Calculations on AlTe (Fm-3m) with HSE06 (remark: without LO-TO splitting) yield a highest optical phonon frequency at Γ of 132 cm-1.

With HSE06, we obtain for MgCd2S3 (P-3m1) (-1.5% biaxial strain in the (0001) plane) a computed lowest direct bandgap of 2.496 eV.

With r2SCAN, we obtain for Nb7Ir (I4/mmm) (on the lattice of V7Ir) a lowest q = 0 optical phonon frequency ν_opt (minus sign if imaginary) of 173.4 cm-1.

With GW (G0W0 from HSE06), we obtain for MgSc2GeO6 (R3) a computed lowest direct bandgap of 7.349 eV.

Calculations on stannite Cu2CdGeSe4 (I-42m) (-3.6% biaxial strain in the (001) plane, other dimensions held) with r2SCAN (remark: without LO-TO splitting) yield a highest optical phonon frequency at Γ of 294 cm-1. Experiment gives unstrained Cu2CdGeSe4 (Pmn21) a highest zone-centre phonon of 277 cm⁻¹ (powder, 295 K, micro-Raman).

With r2SCAN, we obtain for wurtzite CdSe (P63mc) (-0.75% uniaxial strain along [11-20]) a strain-induced change in total energy of 0.214 meV per atom and a uniaxial tensile stress (negative in compression) of -0.318 GPa.

With r²SCAN+D3(BJ)-ATM, we obtain for MgSc2Se4 (I-42m) a formation enthalpy of -1.59 eV per atom.

Calculations on TaCr2S6 (C2/m) with rVV10 yield an atomic volume of 18.9 Å3/atom.

With HSE06, we obtain for K2LiNbO4 (I-4) a computed lowest direct bandgap of 6.127 eV.

With r2SCAN, we obtain for CaSr3S4 (P4/mmm) (+1.5% biaxial strain in the (100) plane) a computed lowest direct bandgap of 2.873 eV.

Calculations on GaBr2I (P63/mmc) with PET-OMat-S (machine-learned potential) yield a formation enthalpy of -0.47 eV per atom.

Calculations on stannite Ag2CdGeSe4 with PBEsol yield a lowest q = 0 optical phonon frequency ν_opt (minus sign if imaginary) of 26.11 cm-1.

Calculations on AgGaSe2O8 (C2/m) with r2SCAN yield an electron effective mass of 0.42 m₀.

Calculations on Li4SrAs2 (R-3m) with MACE-MPA-0 (machine-learned potential) yield a lowest q = 0 optical phonon frequency ν_opt (minus sign if imaginary) of 86.28 cm-1.

Calculations on Na2H2ClF3 (Pm) with r2SCAN yield a formation enthalpy of -2.09 eV per atom.

With r2SCAN, we obtain for Mg2ScWS3O3 (P1) a formation enthalpy of -1.99 eV per atom.

With r²SCAN-L, we obtain for HfZrPt2Ga4 (Amm2) (at 16 GPa) a density of electronic states g(E) within roughly 0.2 eV on either side of the Fermi level of 0.332 states/eV per atom.

Calculations on HfTaSi2O7 (C2) with CHGNet 0.3.0 (machine-learned potential) yield a lowest q = 0 optical phonon frequency ν_opt (minus sign if imaginary) of -57.46 cm-1.

Calculations on NiMgZn5 (P4/mmm) with PBEsol yield a lowest q = 0 optical phonon frequency ν_opt (minus sign if imaginary) of 75.80 cm-1.

With r2SCAN, we obtain for Sr4Sc4In3Ga (I4mm) (+2% uniaxial strain along [110]) a lowest q = 0 optical phonon frequency ν_opt (minus sign if imaginary) of 58.34 cm-1.

With PBEsol, we obtain for MgZn4S3Se2 (R3m) (+1.2% uniaxial strain along [1-100]) a lowest q = 0 optical phonon frequency ν_opt (minus sign if imaginary) of 38.10 cm-1, a one-third of the trace of the high-frequency dielectric tensor of 6.117 and a direction-averaged n(0) of 2.473.

Calculations on BaCa3Zn4Ge4 (C2/m) with vdW-DF2 yield a density of electronic states g(E) within roughly 0.4 eV on either side of the Fermi level of 0.242 states/eV per atom.

With HISS+SOC, we obtain for Ti2SiSb3 (P-4m2) a density of electronic states g(E) within roughly 0.2 eV on either side of the Fermi level of 0.263 states/eV per atom.

With r2SCAN, we obtain for SrHgO2 (P63/mmc) (on the lattice of CaHgO2) (remark: doubtful: two programs disagree under PBEsol) a computed lowest direct bandgap of 2.964 eV.